DFT results

PBEsol predicts that GaB2P3 in P3m1 has a volume of 14.1 Å³ per atom.
r2SCAN predicts that half-Heusler ScPdSb has a volume of 21.3 Å³ per atom.
PET-OMAD-S (machine-learned potential) predicts that α-germanium telluride in R3m has a volume of 26.1 Å³ per atom. When GeTe (Fm-3m) is measured, the volume is 27.16 Å³/atom (diffraction).
MACE-MPA-0 (machine-learned potential) predicts that Cd2SSe in P-4m2 (-0.8% biaxial strain in the (001) plane) has a volume of 28.1 Å³ per atom.